MACE-MPA-0+D3(BJ) (machine-learned potential) run on InGaSTe [P-3m1, No. 164] finished: shear modulus (Hill average) = 7.79 GPa, Young's modulus (Hill average) = 20.83 GPa, elastic constant C11 = 42.86 GPa, elastic constant C12 = 22.43 GPa, elastic constant C13 = 10.48 GPa, elastic constant C33 = 28.10 GPa
HSE06 run on CaGeO3(001) [C2/c, No. 15], 10.7 Å film finished: theoretical smallest direct gap = 4.563 eV
PBEsol run on Ca4Sn2N [I4_1/amd, No. 141] finished: lowest optical phonon at the zone centre (negative if imaginary) = 36.22 cm⁻¹
PET-OMAD-S (machine-learned potential) run on ordered Hf0.875Ti0.125C [C2/m, No. 12], neutral Ti_Hf (site 1 of 4), 32-atom cell, from the pure elements finished: formation energy = 0.4 eV
r2SCAN+rVV10 run on V4Ru4Ni5 [I4/m] finished: volume = 12 Å³/atom
r2SCAN+rVV10 run on MgSnIn4S8 [R3m], Pb substituting for In (6-fold site), 1 in 8 (remark: doubtful: it includes the strain energy of another functional's geometry) finished: substitution energy = 0.6 eV
PBEsol run on D022 NbAl3, Rh_Al (site 2 of 2), 1 in 27 finished: density of states within about 0.4 eV of the Fermi level = 0.358 states/eV per atom
PET-OMat-S (machine-learned potential) run on IrGeP [Pmn21] finished: bulk modulus = 162 GPa
HSE06 run on wurtzite-stannite Cu2CdSiS4, Te_S (site 2 of 3), 1 in 16 finished: theoretical widest gap near the Fermi level = 2.007 eV, theoretical gap between filled and empty levels = 2.007 eV; vs experiment: undoped Cu2CdSiS4 (orthorhombic, Pmn21): band gap 2.45 eV
PBEsol+DMFT run on Heusler TiCo2Al, Ta_Ti, 1 in 8 finished: largest lasting moment of a d shell in the paramagnet = 0.386 μB, largest instantaneous moment of a d shell = 1.582 μB
PET-OMat-S (machine-learned potential) run on Ni2ZrGe2 [P4/nmm, No. 129] finished: formation energy = -0.6 eV/atom
r2SCAN-L run on Co12HfTiSi8 [P-6m2, No. 187] finished: formation energy = -0.5 eV/atom
r2SCAN run on B2 ScPt(110), 13.8 Å film finished: work function = 3.6 eV
PBEsol run on Sc3GaAlN5 [Imm2] finished: theoretical band gap = 0.6 eV
PBEsol run on Y5Te [P4/mmm, No. 123] finished: lowest optical phonon at the zone centre (negative if imaginary) = 59.10 cm⁻¹
HSE06 run on ScZrTi2P2(100) [I4mm, No. 107], 5.5 Å film finished: work function = 3.5 eV
PBEsol run on InGa3N2As2(11-20) [P3m1, No. 156], 9.1 Å film (remark: doubtful: the gap is so narrow that the bands may be crossed or inverted) finished: theoretical smallest direct gap = 0.227 eV
LDA run on TaPt3Se8 [P-3m1, No. 164] finished: density of states within about 0.4 eV of the Fermi level = 0.275 states/eV per atom
r2SCAN0 run on GdNbO4 [C2/c, No. 15], Ti_Gd, 1 in 4 (remark: doubtful) finished: theoretical widest gap near the Fermi level = 3.814 eV; vs experiment: undoped GdNbO4 (monoclinic fergusonite, C2/c): band gap 4.93 eV (powder, UV-vis diffuse reflectance)
PBEsol run on beta′-MoO3, Y_Mo (site 2 of 2), 1 in 8 (remark: doubtful) finished: net spin moment of the cell = 3 μB
PBEsol run on V5RuGe2 [P-4m2, No. 115], Cu_Ru, 1 in 4 finished: substitution energy = 1.9 eV
r2SCAN run on Sc2Zr2BiAs [I4mm, No. 107], P_Bi, 1 in 5 finished: substitution energy = -1.7 eV
HSE06 run on Ca2Pd2Bi(100) [P4/mbm, No. 127], 3.9 Å film finished: theoretical band gap = 0.0 eV
HSE06 run on ordered In0.75Ga0.25P [R3m, No. 160], Pb_In (site 2 of 6), 1 in 18 finished: theoretical widest gap near the Fermi level = 0.743 eV, theoretical gap between filled and empty levels = 0.000 eV; vs experiment: In0.75Ga0.25P (P63mc): band gap 1.6 eV (nanostructure, 10 K, photoluminescence assigned to band-to-band emission)